Computed values

Compound; Symmetry; Case; Method; Remark; Result; lab value
monoclinic GaAlSc₂N₄; Pm; 2/2 superlattice; DFT (PBEsol); -; formation energy from the elements -1.37 eV/atom; -
cubic Cr₂Ti; Fd3̄m; -; DFT (r2SCAN); -; "ν_VRH 0.334; speed of sound (longitudinal, polycrystalline) 7.080 km/s; polycrystalline transverse sound velocity 3.533 km/s; Debye temperature (elastic) 499.0 K"; -
rhombohedral In₂S; R3̄m; -; DFT (r2SCAN); -; mean density of states in a window of roughly ±0.4 eV centred on EF 0.302 states/eV per atom; -
monoclinic InScTeSe; Pm; 1/1 superlattice; HSE12s; -; theoretical electronic band gap 0.63 eV; -
orthorhombic BiNiRhSrSb; Pma2; 2/2 superlattice; AM05; -; theoretical electronic band gap 0.00 eV; -
CuAu-ordered InCuS₂; P4̄m2; -; PBEsol+D3(BJ); -; B0 83 GPa; InCuS2 (I-42d): bulk modulus = 75 GPa
cubic VNbAl₂O₈; F4̄3m; 1/1 superlattice; TASK; doubtful; me* 6.18 m_e; -
orthorhombic FeNbZr; Pmmn; 2/2 superlattice; DFT (PBEsol); -; "mass density 8.167 g/cm3; mean nearest-neighbor separation 2.655 Å; lattice parameter along the a axis 3.115 Å; cell length b 9.921 Å; lattice parameter c 6.315 Å; avg. distance from Nb to its 14 NNs 2.944 Å"; -
orthorhombic CuAgSc₂; Cmcm; -; MACE-MPA-0 (machine-learned potential); -; B0 74 GPa; -
trigonal ordered Cd₀.₅Hg₀.₅Te; P3m1; 3/3 superlattice; DFT (PBEsol); -; "VRH shear modulus G 13.41 GPa; E_Hill 36.31 GPa; ν_VRH 0.354; speed of sound (longitudinal, polycrystalline) 2.941 km/s; polycrystalline transverse sound velocity 1.400 km/s; Debye temperature (elastic) 144.1 K"; -
tetragonal GaAlCo₂Ir₂FeHf; P4̄m2; 1/1 superlattice; MACE-MPA-0 (machine-learned potential); -; "elastic stiffness c44 110.8 GPa; maximum zone-centre phonon frequency ω_max of the modelled cell 310.1 cm^-1; ν_VRH 0.351; speed of sound (longitudinal, polycrystalline) 4.945 km/s; polycrystalline transverse sound velocity 2.367 km/s; Debye temperature (elastic) 329.1 K"; -
rhombohedral GaPd₂Ba; R3̄m; -; optB86b-vdW; -; mean density of states in a window of roughly ±0.4 eV centred on EF 0.472 states/eV per atom; -
orthorhombic Zr₂CN; Pmmm; 3/3 superlattice; DFT (r2SCAN); -; B0 245 GPa; -
Rh3Sn; Pm-3m; -; DFT (PBEsol); -; mean atomic volume 15.0 Å3/atom; -
orthorhombic Ni₂Co₂ZrMg; Imm2; 1/1 superlattice; DFT (PBEsol); -; "mean density of states in a window of roughly ±0.4 eV centred on EF 0.987 states/eV per atom; spin polarization around the Fermi energy -28.29 %; largest on-site spin moment 0.727 μ_B; E_MCA (positive: easy axis, negative: easy plane) 0.015 meV/atom; magnetocrystalline anisotropy energy per unit volume (positive values favor an easy axis) 0.191 MJ/m³; M_orb for the most magnetic atomic species 0.050 μ_B"; -
rock-salt PbSe; Fm-3m; -; DFT (PBEsol); -; "VRH shear modulus G 30.30 GPa; E_Hill 76.54 GPa; elastic stiffness c11 138.3 GPa; elastic stiffness c12 11.52 GPa; elastic stiffness c44 17.56 GPa; ν_VRH 0.263"; shear modulus = 25.3 GPa (rock salt, ultrasonic sound velocity), Young's modulus = 65.2 GPa (300 K, ultrasonic pulse-echo), C11 = 123.7 GPa (rock salt, 298 K), C12 = 19.3 GPa (300 K), C44 = 15.9 GPa (rock salt, 298 K), Poisson's ratio = 0.28
rhombohedral AgAuNiRhMg₄; R3̄m; 2/2 superlattice; PET-OMat-S (machine-learned potential); -; mean atomic volume 16.4 Å3/atom; -
trigonal SnInAu₂Ag₄; P3m1; 1/1 superlattice; PET-OMAD-S (machine-learned potential); -; "elastic stiffness c44 12.26 GPa; ν_VRH 0.426; speed of sound (longitudinal, polycrystalline) 3.137 km/s; polycrystalline transverse sound velocity 1.126 km/s; Debye temperature (elastic) 144.0 K"; -
trigonal Bi₂SrBa₂; P3̄m1; -; DFT (PBEsol); -; "lattice parameter along the a axis 5.823 Å; lattice parameter c 7.331 Å; mass density 6.019 g/cm3; mean nearest-neighbor separation 3.488 Å; avg. distance from Ba to its 11 NNs 3.913 Å"; -
Ca2Sn4Se3S3; P2/m; 1 + 1 superlattice; hybrid DFT (HSE06); -; formation energy from the elements -0.95 eV/atom; -
hexagonal ordered TiSe₀.₅S₀.₅; P6̄m2; 2/2 superlattice; DFT (r2SCAN); -; "mass density 5.373 g/cm3; mean nearest-neighbor separation 2.525 Å; lattice parameter along the a axis 3.342 Å; lattice parameter c 13.22 Å; avg. distance from Se to its 6 NNs 2.585 Å; avg. distance from S to its 6 NNs 2.496 Å"; -
Sr2MgH6; P-3m1; -; rSCAN; doubtful: it includes the strain energy of another functional's geometry; formation energy from the elements -0.54 eV/atom; -
Co2Al2Ga; P-3m1; -; DFT (r2SCAN); -; "mass density 6.012 g/cm3; mean nearest-neighbor separation 2.408 Å; lattice parameter along the a axis 3.985 Å; lattice parameter c 4.851 Å; avg. distance from Ga to its 6 NNs 2.402 Å"; -
FePd2Ag; P4/mmm; -; EAM (force field); -; "elastic stiffness c44 62.45 GPa; maximum zone-centre phonon frequency ω_max of the modelled cell 240.9 cm^-1; ν_VRH 0.365; speed of sound (longitudinal, polycrystalline) 4.462 km/s; polycrystalline transverse sound velocity 2.057 km/s; Debye temperature (elastic) 282.6 K"; -
trigonal Sn₂Ni₃Cu₃; P3̄m1; 2/2 superlattice; DFT (PBEsol); -; formation energy from the elements -0.13 eV/atom; -
Fe3Ni3C2; P321; 1 + 1 superlattice; SevenNet-l3i5 (machine-learned potential); -; "VRH shear modulus G 61.26 GPa; E_Hill 167.0 GPa; maximum zone-centre phonon frequency ω_max of the modelled cell 608.4 cm^-1; ν_VRH 0.363; speed of sound (longitudinal, polycrystalline) 6.134 km/s; polycrystalline transverse sound velocity 2.845 km/s"; -
tetragonal Al₂CuRuCo; P4mm; 1/1 superlattice; rev-vdW-DF2; -; mean density of states in a window of roughly ±0.4 eV centred on EF 0.784 states/eV per atom; -
MnPtSe4; C2/m; -; DFT (LDA); -; net magnetization 0.40 μB/atom; -
trigonal K₆OS₂; P3̄m1; -; DFT (r2SCAN); -; formation energy from the elements -1.21 eV/atom; -
Pd5Ru; Cmmm; -; DFT (PBEsol); -; mean density of states in a window of roughly ±0.4 eV centred on EF 1.526 states/eV per atom; -
AgLaPd2Al2; P-3m1; -; N12; -; mean atomic volume 19.1 Å3/atom; -
orthorhombic AuAgCuPt₂Ba; Pma2; 2/2 superlattice; PET-OMAD-S (machine-learned potential); -; formation energy from the elements -0.29 eV/atom; -